Calculated properties

| Formula | Symmetry | Case | Functional | Remark | Volume per atom [Å3/atom] | lab value |
|---|---|---|---|---|---|---|
| trigonal Ac2NOBr | No. 156 | - | r2SCAN | - | 24.7 | - |
| rhombohedral Ge7STe6 | No. 166 | - | MACE-MPA-0 (machine-learned potential) | - | 26.0 | - |
| SnSi6C | P-42m | -1.2% biaxial strain in the (001) plane | GFN1-xTB (tight binding) | - | 19.5 | - |
| tetragonal PbScAgO4 | No. 82 | - | SevenNet-l3i5 (machine-learned potential) | - | 19.5 | - |
| trigonal tellurium (Te) | No. 152 | +0.5% uniaxial strain along [0001] | PBEsol+D3 | doubtful: it relaxed to a cell whose proportions differ from the given one's by over 8% | 30.9 | unstrained Te (P3221): volume = 33.77 Å³/atom (diffraction) |
| rhombohedral Al3Ga2P2As3 | No. 160 | - | PET-MAD-S 1.6 (machine-learned potential) | - | 21.9 | - |
| half-Heusler IrHfAs | - | - | BEEF-vdW | - | 19.3 | - |
| AgCuAu2 | Pmm2 | - | r2SCAN+rVV10 | - | 15.8 | - |
| rhombohedral Pd4Mo | No. 166 | -0.75% biaxial strain in the (0001) plane | TM | - | 14.7 | - |
| YZrF6 | Fm-3m | +1% uniaxial strain along [110] | r2SCAN | - | 19.7 | - |
| rhombohedral PdBaH6 | No. 166 | - | r2SCAN | - | 11.9 | - |
| tetragonal iron dioxide (FeO2) | No. 102 | - | r2SCAN | - | 8.8 | FeO2 (P1): volume = 14.21 Å³/atom (diffraction) |
| tetragonal Pt2RhSc | No. 123 | +1% uniaxial strain along [100] | HSE06 | - | 15.3 | - |
| tetragonal HgCd3Se4 | No. 121 | - | r2SCAN | - | 29.0 | - |
| 1T-SnSe2 | P-3m1 | - | rVV10 | - | 27.0 | volume = 25.64 Å³/atom (diffraction) |
| rhombohedral Al5AsSb4 | No. 160 | at 1.5 GPa | r2SCAN | - | 27.4 | - |
| Zn2SnO4 | I-42m | - | rigid-ion Morse (force field) | - | 14.0 | - |
| hexagonal Al6Ti2Y | No. 191 | - | PBEsol | - | 17.3 | - |
| InAl2NP2 | Cm | - | r2SCAN+SOC | - | 18.0 | - |
| cubic chromium monocarbide (CrC) | No. 225 | +0.8% biaxial strain in the (110) plane | SOGGA | - | 8.2 | - |
| TaNiGa | P-6m2 | - | PBEsol | - | 13.9 | - |
| orthorhombic Pd2Nb | No. 71 | at 6 GPa | HSE06 | - | 15.0 | - |
| Al2B3N5 | R3m | at 20 GPa | r2SCAN | - | 7.2 | - |
| tetragonal CuSrF4 | No. 140 | - | PBEsol | - | 14.0 | volume = 14.16 Å³/atom (diffraction) |